- PtNa2S2 (010) surface (Immm), thickness t = 6.6 Å: r2SCAN+D3(BJ)-ATM E_surf 0.50 J m-2
- VGeO4 (I41md): HSE06+BSE ground-state direct-exciton binding energy 1.733 eV, E_opt (first bright exciton) 2.403 eV
- Sn2NbS6, nanosheet: r2SCAN vacuum work function 5.76 eV
- TcCoSr2O6 (100) surface (I4/m), thickness t = 5.5 Å: MACE-MPA-0 (machine-learned potential) (remark: not the ground state) E_surf 0.77 J m-2
- Y3Mg2Ca (110) surface (P4/mmm), thickness t = 10.6 Å: r2SCAN E_surf 0.90 J m-2
- Co5CrAs (P4/mmm), neutral vacancy on the arsenic sublattice, 28 atoms per supercell: MS-PBEl density of electronic states g(E) within roughly 0.4 eV on either side of the Fermi level 0.899 states/eV per atom, spin polarisation in the vicinity of the Fermi level -8.14 %, net spin magnetisation per cell 27.55 μB, largest local magnetic moment (spin contribution) 1.588 μB
- BiAgBa (P-6m2): vdW-DF2 (remark: doubtful: it includes the strain energy of another functional's geometry) ΔHf -0.65 eV per atom
- beta-YbBO3: DSH (remark: 4f levels left out) calculated largest energy gap near the Fermi level 8.914 eV, calculated HOMO-LUMO gap 8.914 eV
- MgCu2SiS4 (Pmn21), Ca substituting for Mg, 1 in 4: r2SCANh calculated largest energy gap near the Fermi level 2.989 eV, calculated HOMO-LUMO gap 2.989 eV; vs expt.: undoped MgCu2SiS4 (Pmn21): band gap = 3.2 eV (powder, UV/Vis/NIR diffuse reflectance)
- MoSnSe4 (Cm): rVV10 mean atomic volume 24.5 Å³/atom
- CrMoPt2Ni12 (Cmmm): SevenNet-l3i5 (machine-learned potential) ΔHf -0.09 eV per atom
- Cu3TeS3F (R3m), neutral vacancy on the sulfur sublattice, 32 atoms per supercell: HSE06 calculated largest energy gap near the Fermi level 1.009 eV, calculated HOMO-LUMO gap 1.009 eV
- TaTi2Ge6 (C222): PBEsol ΔHf -0.47 eV per atom
- Ca2IrRhGe4 (Amm2), Al substituting for Ge (next to 1 Ge, 2 Ir and 1 Rh), 1 in 16: r2SCAN lattice parameter along the a axis 6.867 Å, unit cell dimension b 4.130 Å, cell parameter along the c axis 10.67 Å, mean dopant–neighbour distance over the 4 closest atoms 2.566 Å, relative variation of the volume per atom -0.369 %
- BiSnAg (F-43m), calcium incorporated on the silver sublattice, substitution level 1/8: PET-OMat-S (machine-learned potential) energy of substitution -0.66 eV
- RhMo2Ti2 (I4/mmm), manganese incorporated on the molybdenum sublattice, substitution level 1/10: PBEsol energy of substitution 0.32 eV